InI3 (R-3): calculated and measured properties

### Band gap
| source | value | notes |
|---|---|---|
| r²SCAN+rVV10 | 1.95 eV | calculated |
| HSEsol | 2.63 eV | calculated |
| HSE06 | 2.48 eV | calculated |
| expt. | 2.01 eV | powder, diffuse reflectance |